First-principles data

HfTiS2Se2 (Pm) by rev-vdW-DF2 (remark: doubtful) → DOS near EF (about ±0.2 eV) 0.128 states/eV per atom
ordered AlSe0.5S0.5 (R3m), atomically thin sheet, 2-layer by PBE+D3 (remark: doubtful) → EA 4.11 eV
Ti5SiN8 (I-4), point defect Li_i×, pure-element reservoirs, 28-atom supercell by SevenNet-l3i5 (machine-learned potential) → defect formation energy 0.09 eV
HfZrW2N4O4 (P1) by DFT (LDA) → computed electronic band gap 0.85 eV
GaAlNAs (P2221) by DFT-PBE (remark: doubtful) → DOS near EF (about ±0.4 eV) 0.130 states/eV per atom
niobium carbide (NbC) (P63/mmc), (10-10) slab, 9.6 Å slab by PET-MAD-S 1.6 (machine-learned potential) → surface energy σ 2.31 J m-2; vs lab value: NbC (Fm-3m): mean surface energy = 2.35 J/m²
nickel hydride (Ni2H) (R-3m), (11-20) slab, 5.1 Å slab by DFT-PBE → DOS near EF (about ±0.2 eV) 1.488 states/eV per atom, spin polarisation in the vicinity of the Fermi level -68.86 %, highest spin moment of any atom 0.436 Bohr magnetons
HfC (I4/mmm), under +1% of biaxial strain in the (001) plane by DFT-PBEsol → a-axis lattice constant 3.289 angstrom, c-axis lattice parameter 4.592 angstrom
ScAlCO (P63mc), point defect H_i×, simulation box of 32 atoms by DFT-PBEsol → greatest distance moved by any host atom 0.116 angstrom
zirconium titanium nitride (ZrTi2N3) (P-3m1), (10-10) slab, 5.4 Å slab by DFT-PBE → workfunction 4.07 eV
2H-TaS2 (P63/mmc), atomically thin sheet, 2-layer by rev-vdW-DF2 → workfunction 6.18 eV; vs lab value: TaS2 (P63/mmc): work function = 5.6 eV
TiNb2C3 (Immm) by DFT-PBEsol → atomic volume 10.7 Å3/atom
palladium platinum cobalt oxide (PdPt2Co3O6) (C2/m) by DFT (LDA) → D_calc 10.82 g/cm³, avg. NN distance rNN 1.895 angstrom, a-axis lattice constant 4.825 angstrom, b lattice parameter 8.358 angstrom, c-axis lattice parameter 6.074 angstrom, ∠(a, c) of the conventional cell 105.4 °
defect chalcopyrite CdGa2S4 (I-4), point defect Si_Ga (site 2 of 2), 10% Si doping by DFT-PBE → computed largest gap near EF 2.201 eV, computed HOMO-LUMO energy gap ΔEHL 0.000 eV; vs lab value: undoped CdGa2S4 (I-4): band gap = 3.44 eV (single crystal, photoelectric measurements)
GeBi2Sb2Te7 (P3m1) by DFT (LDA) → computed HOMO-LUMO energy gap ΔEHL 0.183 eV, computed largest gap near EF 0.201 eV
tantalum niobium silicide (TaNb2Si6) (C222) by r2SCAN+rVV10 → DOS near EF (about ±0.4 eV) 0.304 states/eV per atom
C11b NbSi2 (001), 4.1 Å slab by PET-OMat-S (machine-learned potential) → surface energy σ 1.80 J m-2
InGaO3 (Cm), neutral In vacancy (4-fold site), 30-atom cell by HSE06@PBE (remark: doubtful) → computed largest gap near EF 0.964 eV; vs lab value: undoped InGaO3 (β-Ga2O3 type, C2/m): band gap = 3.3 eV (approximate)
L12 PdAu3 by r2SCAN+rVV10 → ΔE_mix vs. Fm-3m Au and Fm-3m Pd -87.27 meV/atom
GeSb2Se2Te2 (R3m), point defect Ga_Ge, 1 in every 4 substituted by rev-vdW-DF2 → substitutional energy -0.07 eV
Co-Al compound CoAl5 (P2/m) by PET-OMat-S (machine-learned potential) → compression modulus 100 GPa
3R-MoS2 (R3m) by PBE+D3(BJ) → computed electronic band gap 0.77 eV
cadmium indium selenide (CdIn2Se4) (P-42m), point defect Au_Cd, 1 in every 4 substituted by PET-OMat-S (machine-learned potential) → substitutional energy 1.85 eV
ordered Hf0.5Zr0.5O2 (Cmmm) by HSE06@PBE → computed largest gap near EF 5.559 eV, computed HOMO-LUMO energy gap ΔEHL 5.559 eV
silver copper sulfide (AgCuS) (Cmcm), (100) slab, 5.8 Å slab by DFT-PBEsol → surface energy σ 0.38 J m-2
cadmium tin oxide (Cd2Sn3O8) (C2/m), (100) slab, 10.6 Å slab by DFT-PBE → EA 4.83 eV
Mg2AsCl (R3m), (11-20) surface, 4.4 Å film by DFT-HSE06 → EA 3.42 eV
Sr3AlAs3 (Cmce) by HSE06@PBE → computed largest gap near EF 1.655 eV, computed HOMO-LUMO energy gap ΔEHL 1.655 eV
Pt-Pd-Mg compound PtPdMg2 (C2/m), (010) slab, 6.0 Å slab by DFT-PBE → DOS near EF (about ±0.2 eV) 0.402 states/eV per atom
SnPtTe4 (Imma) by DFT-PBEsol → a-axis lattice constant 7.904 angstrom, b lattice parameter 8.158 angstrom, c-axis lattice parameter 11.29 angstrom, D_calc 7.520 g/cm³, avg. NN distance rNN 2.725 angstrom, smallest interatomic separation 2.683 angstrom
Ti-Nb-W-Al compound TiNbW2Al12 (I4/mmm), point defect Ti_W×, simulation box of 32 atoms by DFT-r2SCAN → DOS near EF (about ±0.4 eV) 0.232 states/eV per atom
NaLiAsPN4 (I-4), point defect Va_Li×, pure-element reservoirs, 32-atom supercell by DFT-PBE (remark: doubtful: it includes the strain energy of another functional's geometry) → defect formation energy 4.17 eV